Within PBE+D3(BJ), ordered W0.5Mo0.5S2 (#187) (-1.5% biaxial strain in the (0001) plane) is found to have a theoretical smallest direct gap of 1.729 eV. Measurements on unstrained W0.5Mo0.5S2 (alloy, P63/mmc) find a smallest direct gap of 1.85 eV (photoluminescence). Within PBE, SiO2 (#9) is found to have a lowest optical phonon at the zone centre (negative if imaginary) of 44.36 cm⁻¹ and a mean electronic relative permittivity of 2.185. In experiments on SiO2 (phase not stated), the electronic permittivity is 2.3 (from n squared). BaGd (Pm-3m) (+1% biaxial strain in the (001) plane) was studied in PBE, where its net magnetic moment equals 3.85 μB/atom. Within HSE06, Li3Sb (Fm-3m) is found to have a theoretical smallest direct gap of 3.253 eV. In experiments on Li3Sb (Fm-3m), the smallest direct gap is 3.1 eV (film, optical). SnGeSeTe (#160) was studied in HSE06, where its theoretical band gap equals 0.78 eV. Within LDA, TiSiC2 (#156) (+2% biaxial strain in the (0001) plane, other dimensions held) is found to have a lowest optical phonon at the zone centre (negative if imaginary) of 73.07 cm⁻¹. CrO3 (#40) (+2% uniaxial strain along [100]) was studied in PBE+D3(BJ), where its energy relative to the unstrained cell equals 1.488 meV/atom and its uniaxial stress, positive in tension equals 1.818 GPa. AlCo2Ni (#11) was studied in vdW-DF (remark: doubtful: it includes the strain energy of another functional's geometry), where its formation energy equals -0.16 eV/atom. Within PBE+U, CsPdNiF5 (#74) is found to have a volume of 16.9 Å³/atom. zinc-blende Si0.5Ge0.5 (at 2 GPa) was studied in PET-OMat-S (machine-learned potential) (remark: without LO-TO splitting), where its highest zone-center phonon frequency equals 409 cm-1. As measured, Si0.5Ge0.5 (diamond-type random alloy, Fd-3m) has a highest zone-centre phonon of 490 cm⁻¹ (film, 300 K, Raman scattering). Within PW91, TiSi2O6 (#21) (+3% biaxial strain in the (001) plane) is found to have a theoretical smallest direct gap of 3.997 eV. Within SevenNet-l3i5+D3(BJ) (machine-learned potential), β-GaSe (+2% biaxial strain in the (0001) plane) is found to have a volume of 25.3 Å³/atom. In experiments on unstrained GaSe (P63/mmc), the volume is 24.13 Å³/atom (diffraction). Within PET-OMat-S (machine-learned potential), ThNi2Si2 (#139) is found to have a lowest optical phonon at the zone centre (negative if imaginary) of 101.8 cm⁻¹. Within PET-OMat-S (machine-learned potential), CuNiSe2 (#156) is found to have a formation energy of -0.15 eV/atom. CdZnS2 (P3m1) (P3m1 order with 12% unlike pairs) was studied in r²SCAN, where its formation energy equals -0.85 eV/atom. Within PBE+D3(BJ), BP (#194) is found to have a volume of 15.3 Å³/atom. As measured, BP (F-43m) has a volume of 11.68 Å³/atom (diffraction).